formula  space group  case  theory  remark  result  experiment
monoclinic CdGe2Cl6  C2/m  -  r2SCAN+rVV10  -  calculated minimum direct band gap 3.479 eV  -
tetragonal Rb2TeF4Br2  I4/mmm  -  SevenNet-l3i5 (machine-learned potential)  without LO-TO splitting  maximum zone-center phonon frequency (no LO-TO splitting) 449 cm⁻¹  -
trigonal Ba3SeTe2  P-3m1  -  DFT (r2SCAN)  -  softest optical mode frequency at q = 0 (negative if unstable) 54.77 cm⁻¹; κ_l,avg (300 K) 4.488 W/(m K); lattice thermal conductivity perpendicular to the c axis at room temperature 4.305 W/(m K); lattice thermal conductivity in the c direction at room temperature 4.854 W/(m K); mean phonon thermal conductivity κ_ph at room temperature, excluding phonon-isotope scattering 4.576 W/(m K)  -
Al3PAs2  P63mc  -1% uniaxial strain along [1-100]  sX-LDA  -  calculated minimum direct band gap 2.224 eV  -
monoclinic SnAuAg4  C2  -  r2SCAN+SOC  -  cell volume per atom 18.2 Å3/atom  -
tetragonal Al4ZnAu  I4_1/amd  -  SevenNet-0 (machine-learned potential)  -  cell volume per atom 18.4 Å3/atom  -
cubic strontium dichloride  -  -  DFT (PBEsol)  -  calculated bandgap 5.26 eV  band gap = 7.5 eV
orthorhombic Ni2PtFe  F222  -  TASK  -  net magnetic moment μ 1.27 μ_B/atom  -
V2CO  P4/mmm  -  DFT (PBEsol)  not the ground state  polycrystalline longitudinal sound velocity 8.702 km s⁻¹; v_t (polycrystal) 4.730 km s⁻¹; Debye temperature (elastic) 762.0 K  -
orthorhombic CuIrMo2  Fmmm  -  r2SCAN+SOC  -  near-Fermi-level density of states (DOS, window half-width ≈ 0.4 eV) 0.910 states/eV per atom  -
orthorhombic Al2Zn4Ba2SiGe  Amm2  -  PET-MAD-S 1.6 (machine-learned potential)  without LO-TO splitting  maximum zone-center phonon frequency (no LO-TO splitting) 329 cm⁻¹  -
Cd3In3Bi3SeS2  Cm  -  DFT (r2SCAN)  without LO-TO splitting  maximum zone-center phonon frequency (no LO-TO splitting) 261 cm⁻¹  -
tetragonal Cu4As  I4/m  uniaxial strain ∥ [110]: -1.2%  DFT (r2SCAN)  without LO-TO splitting  maximum zone-center phonon frequency (no LO-TO splitting) 207 cm⁻¹  -
cubic PdAuZrMg  F-43m  -  hybrid DFT (HSE06)  -  compression modulus 126 GPa  -
trigonal CdNa2Te2  P3m1  -  BLYP  doubtful: it includes the strain energy of another functional's geometry  formation energy from the elements -0.84 eV per atom  -
wurtzite zinc monoxide  P6_3mc  uniaxial strain ∥ [1-100]: -1%  PET-OMAD-S+D3(BJ) (machine-learned potential)  -  E(ε) − E(0) 0.388 meV/atom; uniaxial tensile stress (negative in compression) -1.037 GPa  -
NbC  Amm2  -  DFT (PBEsol)  -  cell volume per atom 11.3 Å3/atom  NbC (Fm-3m): volume = 11.16 Å³/atom (diffraction)
beta-dialuminium titanium pentaoxide  -  uniaxial strain ∥ [001]: -1%  rigid-ion Morse (force field)  doubtful: it relaxed to a cell whose proportions differ from the given one's by over 8%  cell volume per atom 10.2 Å3/atom  -
trigonal TiPbTeO6  P312  -  DFT (r2SCAN)  -  softest optical mode frequency at q = 0 (negative if unstable) 60.80 cm⁻¹; mean clamped-ion dielectric constant 4.677; direction-averaged n(0) 2.163  -
tetragonal VZn2AcN4  I-42m  -  mBEEF  -  hole effective mass (harmonic mean over directions) 0.708 m_e  -
monoclinic NbCa5O6  C2/m  -  DFT (r2SCAN)  -  softest optical mode frequency at q = 0 (negative if unstable) 115.4 cm⁻¹  -
LaZrBiO6  P312  -  DFT (PBEsol)  -  softest optical mode frequency at q = 0 (negative if unstable) 74.41 cm⁻¹  -
tetragonal Al2InBN4  P-42m  (001) biaxial strain, ε = +3%  optB88-vdW  -  E(ε) − E(0) 17.36 meV/atom; mean biaxial stress (tension positive) 8.691 GPa  -
rhombohedral In2Cd3O6  R3m  -  DFT (PBEsol)  -  softest optical mode frequency at q = 0 (negative if unstable) 32.20 cm⁻¹  -
cubic inverse perovskite SnBa3N  -  -  hybrid DFT (HSE06)  -  near-Fermi-level density of states (DOS, window half-width ≈ 0.2 eV) 1.276 states/eV per atom  -
orthorhombic TiSi3C4  Pmm2  (001) in-plane biaxial strain of +1%, no out-of-plane cell relaxation  DFT (r2SCAN)  without LO-TO splitting  maximum zone-center phonon frequency (no LO-TO splitting) 829 cm⁻¹  -
lime (CaO)  -  uniaxial strain ∥ [110]: -1.6%  r2SCAN+D3(BJ)  without LO-TO splitting  maximum zone-center phonon frequency (no LO-TO splitting) 309 cm⁻¹  unstrained CaO (Fm-3m): highest zone-centre phonon = 311 cm⁻¹
rhombohedral ZnCuPdSr  R3m  -  hybrid DFT (HSE06)  -  cell volume per atom 22.1 Å3/atom  -
trigonal PtAgNaCl6  P312  -  DFT (PBEsol)  doubtful  CBM effective mass 1.80 m_e  -
CuSiAsTe  R3m  -  TM  -  cell volume per atom 22.9 Å3/atom  -
rhombohedral AgLi4Cl5  R-3m  -  DFT (r2SCAN)  -  softest optical mode frequency at q = 0 (negative if unstable) 47.93 cm⁻¹; mean clamped-ion dielectric constant 3.104; direction-averaged n(0) 1.762; birefringence Δn (n_e − n_o) 0.000  -
Al3Se2S2  C2/m  -  PET-OMat-S (machine-learned potential)  -  cell volume per atom 19.3 Å3/atom  -